DFT results

Q: What does HSE06 with independent particles give for CuNbO3 in R-3c (wavelength: 193)?
A: The absorption coefficient α at λ = 193 nm from the HSE06 band structure is 73.28 per μm and the electronic dielectric constant ε∞ (HSE06, IPA) is 6.62.

Task: estimate the strained cells' levels (r2SCAN, without spin-orbit coupling) result for rhombohedral Ag3NSeO3 in R3c.
Answer: valence-band deformation potential 1.7 eV

Q: What does HSEsol give for mullite-type Bi2Ga2Al2O9?
A: The computed Eg is 4.02 eV.

Q: What does DFT-HSE06 give for Na12Li4In4GeTe12 in I23?
A: The V/N is 29.8 Å³/atom.

Q: What does HSE06, on the structure from r2SCAN+U give for FeNbO4 in P-421m?
A: The ion-clamped dielectric constant is 5.72.

Task: estimate the DFT-r2SCAN result for Zr7N in R-3.
Answer: E_f -0.44 eV atom⁻¹

Task: estimate the DFT-HSE06 result for tetragonal ZrTiIr2Sb2 in P-4m2.
Answer: V/N 19.9 Å³/atom

Task: estimate the r2SCAN+rVV10 result for trigonal ordered Mg0.5Cd0.5I2 in P-3m1.
Answer: E_f -0.96 eV atom⁻¹

Task: estimate the DFT-HSE06 result for NaLiYScSeS3 in R3m.
Answer: computed Eg 2.40 eV

In experiments on Sc3C4 (P4/mnc), the bulk modulus is 144 GPa.
Task: estimate the DFT-r2SCAN result for Sc3C4 in P4/m.
Answer: B0 134 GPa

Task: estimate the DFT-r2SCAN result for the (100) surface plane of half-Heusler ZrPtSn.
Answer: surface energy per unit area 1.94 J m⁻²

Q: What does perturbation theory (r2SCAN) give for monoclinic CsGaP2 in P21/c?
A: The clamped-ion permittivity ε∞ used for AMSET transport calculations is 6.6.

Task: estimate the DFT-r2SCAN result for trigonal Ga2SnSe3 in P3m1.
Answer: V/N 28.6 Å³/atom

Task: estimate the DFT-HSE06 result for orthorhombic CsBaVO4 in Pnma.
Answer: computed Eg 5.65 eV

Task: estimate the r2SCAN+rVV10 result for the (101) surface of PdSiSe3 in C2/m.
Answer: surface energy per unit area 0.19 J m⁻²

Q: What does r2SCAN+rVV10 give for rhombohedral Ca3NdTbTe2Se3 in R3m?
A: The transparency bandwidth above the lowest plasmon energy is 0.00 eV, the hyperbolic bandwidth is 0.52 eV, the CIELAB chroma is 6, the lightness L* is 49, the CIELAB a* is 3 and the CIELAB b* is 5.

Q: What does DFT-r2SCAN give for trigonal K2Ba3Ta2W2O15 in P-3m1 (temperature: 300)?
A: The κL,c(300 K) from DFT (r2SCAN) + phonon BTE is 2.18 W/(m·K).

Q: What does DFT-r2SCAN give for the (001) surface plane of orthorhombic Ba2HgTe3 in Pnma?
A: The surface energy per unit area is 0.28 J m⁻².

Task: estimate the an independent-particle absorption spectrum (r2SCAN, shifted to HSE06's gap) result for Na2LaTcO6 in P21.
Answer: computed absorption onset relative to the band gap 0.11 eV, optical anisotropy Δn (589 nm) 0.262 and index of refraction n for 589 nm light 2.48

Q: What does DFT-r2SCAN give for orthorhombic gallium oxide in Cmc21?
A: The dh is 0.2 pC/N, the lowest principal piezoelectric d coefficient (E ∥ polar axis) is -2.3 pC/N, the max. piezoelectric shear coefficient d_shear is 23.7 pC/N and the largest squared coupling factor of the thickness-shear mode is 15.7 %.

Task: estimate the DFT-r2SCAN result for Zr6O5 in Imm2.
Answer: net magnetic moment μ 0.00 μB per atom

Q: What does DFT-HSE06 give for triclinic Ba4Mg2B3C9O15N9 in P1?
A: The computed lowest direct bandgap is 5.81 eV, the computed band gap with SOC is 5.81 eV, the mass per unit volume is 3.78 g/cm³ and the formation energy ΔEcp relative to the most competing phases is 25 meV atom⁻¹.

Q: What does DFT-r2SCAN give for tetragonal TlCuCd2Sb2S6 in I-42m?
A: The E_f is -0.51 eV atom⁻¹.

Q: What does DFT-r2SCAN give for the (210) surface plane of cubic ordered Mg0.75Cd0.25S in Pm-3m?
A: The surface energy per unit area is 0.68 J m⁻².

Q: What does the Bethe-Salpeter equation for an X-ray absorption spectrum (on r2SCAN's bands) give for NOF3 in P21/c?
A: The σ_abs at the first F K-edge XAS peak (BSE) is 4.46 Mb.

Q: What does r2SCAN+U give for triclinic TlBiNiMnO6 in P-1?
A: The net magnetic moment μ is 0.50 μB per atom.

Task: estimate the DFT-r2SCAN result for rhombohedral ordered In0.5Al0.5Te in R3m.
Answer: net magnetic moment μ 0.00 μB per atom

Task: estimate the HSE06 with spin-orbit coupling result for orthorhombic mercury polonide in Pnnm.
Answer: SOC-included electronic gap at the HSE06 level 0.00 eV, signed inversion gap at the HSE06 level (positive if normal, negative if inverted) -0.16 eV and topologically nontrivial band gap calculated with HSE06 0.00 eV

When InTaO4 (P2/c) is measured, the bulk modulus is 179 GPa (powder, X-ray diffraction under pressure).
Task: estimate the DFT-r2SCAN result for wolframite indium tantalate.
Answer: B0 190 GPa

Q: What does r2SCAN+rVV10 give for SnGeTeSe in R3m?
A: The computed lowest direct bandgap is 0.48 eV.

Q: What does DFT-r2SCAN give for cubic Sc3SiN in Pm-3m?
A: The mass per unit volume is 3.62 g/cm³, the formation energy ΔEcp relative to the most competing phases is 82 meV atom⁻¹, the cohesion energy is 5.53 eV atom⁻¹ and the Fermi-level density of states is 0.54 per eV per atom.

Q: What does DFT-r2SCAN give for trigonal Al2Si5As2 in P3m1?
A: The net magnetic moment μ is 0.00 μB per atom.